Within r2SCAN, from the Fermi surface, tetragonal ZnAu₄Pt₂ (I4/mmm, No. 139) is found to have a ⟨ωp⟩ of 7.62 eV. Within a learned potential, Reuss's bound at 300 K, on a structure that the potential relaxed and DFT didn't, grossite (Al₄CaO₇) is found to have a MLIP-predicted bulk modulus (Reuss average) at room temperature of 122.5 GPa. Experiment gives it a bulk modulus of 123 GPa (single crystal, high-pressure synchrotron single-crystal X-ray diffraction). A (3 1 1)-oriented surface of orthorhombic Cu₂O₃ (Fdd2, No. 43) was studied in r2SCAN meta-GGA (remark: may be polar), where its surface energy σ equals 0.94 J m-2. Within G0W0 from r2SCAN, trigonal PtZnAg₂O₄ (P3̄1m, No. 162) is found to have an offset of the lowest direct bandgap above the fundamental bandgap in one-shot GW before excitonic corrections of 0.51 eV.